Computed values

According to PBEsol, LuAuGe (P63mc) (remark: doubtful) has a bulk resistivity at room temperature of 69.2 μΩ·cm. As measured, it has a resistivity of 90 μΩ cm (polycrystal, 300 K).
According to PBEsol, BaMg₄ (I4/mmm) has a bulk resistivity at room temperature of 25.3 μΩ·cm.
According to PBEsol, TaWSi₄ (P4/mmm) has a bulk resistivity at room temperature of 14.7 μΩ·cm.
According to PBEsol, lutetium monosulfide (Fm3̄m) (cell parameters taken from ScS) has a bulk resistivity at room temperature of 12.6 μΩ·cm.
At the r2SCAN level, AlB2-type NbB2 (P6/mmm) (+1% uniaxial strain along [11-20]) shows a bulk resistivity at room temperature of 10.1 μΩ·cm. Experiment gives unstrained NbB2 (P6/mmm) a resistivity of 12 μΩ cm (298 K, probably sintered sample).
At the PBEsol level, B2 W₀.₅Mo₀.₅ shows a bulk resistivity at room temperature of 5.8 μΩ·cm.
According to PBEsol, Ag (Fm-3m) (at 20 GPa) has a bulk resistivity at room temperature of 1.1 μΩ·cm. Experiment gives Ag (Fm-3m) at ambient pressure a resistivity of 1.59 μΩ cm (DC).
According to PBEsol, vanadium metal (Im3̄m) has a bulk resistivity at room temperature of 25.4 μΩ·cm. Experiment gives it a resistivity of 19.7 μΩ cm (293 K).
At the PBEsol level, silver subfluoride (Ag2F) (P-3m1) (-1% uniaxial strain along [1-100]) shows a bulk resistivity at room temperature of 13.7 μΩ·cm. In the lab, unstrained Ag2F (P-3m1) shows a resistivity of 90.9 μΩ cm (in the basal plane, 295 K, conductivity, along metallic layers).
According to r2SCAN, face-centered cubic iridium (-3% isotropic strain within the (001) plane) has a bulk resistivity at room temperature of 4.2 μΩ·cm. In experiments on unstrained Ir (fcc, Fm-3m), the resistivity is 5.3 μΩ cm (273 K).
At the PBEsol level, L12 PdCu3 (Pm-3m) (+1.6% biaxial strain in the (001) plane, other dimensions held) shows a bulk resistivity at room temperature of 3.0 μΩ·cm.
According to PBEsol, B2 cobalt monoaluminide (uniaxial [110] strain of +1.5%) has a bulk resistivity at room temperature of 4.0 μΩ·cm. Experiment gives unstrained CoAl (Pm-3m) a resistivity of 14 μΩ cm (295 K).
At the PBEsol level, TiCd (P4/nmm) (+3% biaxial strain in the (001) plane) shows a bulk resistivity at room temperature of 37.0 μΩ·cm.
According to r2SCAN, W₂NbCN₂ (P3m1) has a bulk resistivity at room temperature of 33.0 μΩ·cm.